Computed values

- Sc3CrS6 in R-3, rhombohedral, bromine substituting for sulfur (BrS), 4.17% Br: PBEsol (remark: doubtful: the moment doesn't fit the electron count, so bands are partly filled on this k-mesh) net spin magnetic moment per cell 12.87 μB, highest spin moment of any atom 2.771 μB
- Na2HOBr in P2_1/m, monoclinic, neutral vacancy on the hydrogen sublattice (VH), 30-atom cell: r2SCAN+D4 net spin magnetic moment per cell 1 μB, highest spin moment of any atom 0.894 μB
- layered lithium niobite, sodium substituting for niobium (NaNb), 1 in 8: r2SCAN+rVV10 (remark: doubtful: the moment doesn't fit the electron count, so bands are partly filled on this k-mesh) net spin magnetic moment per cell 2.119 μB, highest spin moment of any atom 0.327 μB
- Ca3BSbO3 in P6_3/mmc, hexagonal, chlorine substituting for oxygen (ClO), 1 in 18: HSE06 (remark: doubtful) net spin magnetic moment per cell 0.500 μB, highest spin moment of any atom 0.009 μB
- NaMnO4 (sodium permanganate) in P2_1/c, monoclinic, chromium substituting for manganese (CrMn), 1 in 4: r2SCAN+rVV10 (remark: doubtful: it relaxed to a cell whose proportions differ from the given one's by over 8%) net spin magnetic moment per cell 1 μB, highest spin moment of any atom 0.647 μB
- CrN (chromium nitride) in I4/mmm, tetragonal, manganese substituting for chromium (MnCr), 1 in 16: r2SCAN+rVV10 (remark: doubtful: the moment doesn't fit the electron count, so bands are partly filled on this k-mesh) net spin magnetic moment per cell 0.774 μB, highest spin moment of any atom 3.174 μB
- EuH2C2O6 in Amm2, Si substituting for C (site 1 of 3), 1 in 8: PBEsol net spin magnetic moment per cell 24 μB, highest spin moment of any atom 6.123 μB
- CdZn4O5 in Imm2, N substituting for O (next to 2 Cd and 2 Zn), 1 in 15: PBEsol net spin magnetic moment per cell 1 μB, highest spin moment of any atom 0.448 μB
- antiferrodistortive strontium titanate, rhenium substituting for titanium (ReTi), 1 in 8: TM net spin magnetic moment per cell 3 μB, highest spin moment of any atom 1.857 μB
- beta-lithium orthotantalate, palladium substituting for lithium (PdLi) (site 1 of 3), 1 in 12: r2SCAN+rVV10 net spin magnetic moment per cell 1 μB, highest spin moment of any atom 0.727 μB
- CdCN2 (cadmium cyanamide) in R-3m, rhombohedral, iridium substituting for cadmium (IrCd), 1 in 8: LDA (remark: doubtful) net spin magnetic moment per cell 0.182 μB, highest spin moment of any atom 0.041 μB
- Ti3FeAl3Si2 in P31m, trigonal, neutral iron antisite on the titanium site (FeTi), 27-atom cell: BEEF-vdW (remark: doubtful) net spin magnetic moment per cell 1.64 μB
- HfTiGe2O8 in Pmmm, orthorhombic, nitrogen substituting for oxygen (NO) (next to 2 Ge and 1 Ti), 1 in 32: mTASK net spin magnetic moment per cell 1 μB, highest spin moment of any atom 0.705 μB
- D019 Fe3Ga: PBEsol net spin magnetic moment per cell 37.9 μB, highest spin moment of any atom 2.166 μB [experiment: Fe3Ga (Fm-3m): ordered moment = 2.5 μB (for Fe)]
- Ba2CuTeO6 in C2/m, monoclinic, neutral vacancy on the tellurium sublattice (VTe) (site 1 of 2), 40-atom cell: PBEsol net spin magnetic moment per cell 2 μB, highest spin moment of any atom 0.400 μB
- In5NP2As2 in Cm, monoclinic, neutral vacancy on the indium sublattice (VIn) (site 3 of 5), 30-atom cell: PBEsol (remark: doubtful) net spin magnetic moment per cell 0.455 μB, highest spin moment of any atom 0.030 μB
- CaTiGeO5 in C2/c, monoclinic, chlorine substituting for oxygen (ClO) (next to 1 Ge), 1 in 20: r2SCAN net spin magnetic moment per cell 1 μB, highest spin moment of any atom 0.413 μB
- MgCu2P2O8 in P1, triclinic, neutral vacancy on the copper sublattice (VCu) (site 2 of 2), 26-atom cell: r2SCAN+D4 net spin magnetic moment per cell 1 μB, highest spin moment of any atom 0.834 μB
- RaMoF6 in R-3m, rhombohedral, chlorine substituting for fluorine (ClF), 1 in 18: HSE06 net spin magnetic moment per cell 6 μB, highest spin moment of any atom 1.255 μB
- GeSe2 (germanium diselenide) in I-42d, tetragonal, lithium substituting for germanium (LiGe), 1 in 10: PBEsol (remark: doubtful: the moment doesn't fit the electron count, so bands are partly filled on this k-mesh) net spin magnetic moment per cell 2.087 μB, highest spin moment of any atom 0.184 μB
- weissbergite (TlSbS2) in P-1, As substituting for S (site 4 of 4), 1 in 16: N12 (remark: doubtful) net spin magnetic moment per cell 0.163 μB, highest spin moment of any atom 0.031 μB
- BaSrAl4O8 in P-31m, trigonal, neutral aluminum interstitial (Al_{i}), 42-atom cell: PBEsol net spin magnetic moment per cell 1 μB, highest spin moment of any atom 0.102 μB
- Li2CoSnS4 in Pc, neutral Sn vacancy, 32-atom cell: PBEsol (remark: doubtful: the moment doesn't fit the electron count, so bands are partly filled on this k-mesh) net spin magnetic moment per cell 13.74 μB, highest spin moment of any atom 2.278 μB
- MnSnIn4S8 in R3m, neutral S vacancy (next to 3 In and 1 Sn), 28-atom cell: HSE12 (remark: not the ground state; doubtful: the run may have ended in a false, metastable or unconverged electronic or spin state) net spin magnetic moment per cell 7.757 μB
- Fr2CdTe2 in Ibam, In substituting for Cd, 1 in 6: PBEsol (remark: doubtful: the moment doesn't fit the electron count, so bands are partly filled on this k-mesh) net spin magnetic moment per cell 0.892 μB, highest spin moment of any atom 0.171 μB
- Rb3PoH in R-3m, rhombohedral, neutral rubidium interstitial (Rb_{i}), 35-atom cell: PBEsol (remark: doubtful: the moment doesn't fit the electron count, so bands are partly filled on this k-mesh) net spin magnetic moment per cell 0.750 μB, highest spin moment of any atom 0.093 μB
- NbWMo6 in P4/mmm, tetragonal, manganese substituting for tungsten (MnW), 1 in 4: r2SCAN (remark: doubtful) net spin magnetic moment per cell 2.264 μB
- YBr3, neutral Br vacancy in a sheet, 32-atom cell: r2SCAN+rVV10 net spin magnetic moment per cell 1 μB
- Ba2V3O9 in P2_1, monoclinic, titanium substituting for vanadium (Ti_{V}) (site 3 of 3), 1 in 6: PBEsol net spin magnetic moment per cell 1 μB, highest spin moment of any atom 0.717 μB
- LiPVO4F in P-1, Mo substituting for V (site 1 of 2), 25% Mo: TASK net spin magnetic moment per cell 9 μB
- CaZrSi2O7 in C2, Bi substituting for Si, 1 in 6: LDA net spin magnetic moment per cell 1 μB, highest spin moment of any atom 0.242 μB
- beta′-MoO3 in P21/c, Si substituting for Mo (4-fold site), 1 in 8: LDA net spin magnetic moment per cell 2 μB, highest spin moment of any atom 0.767 μB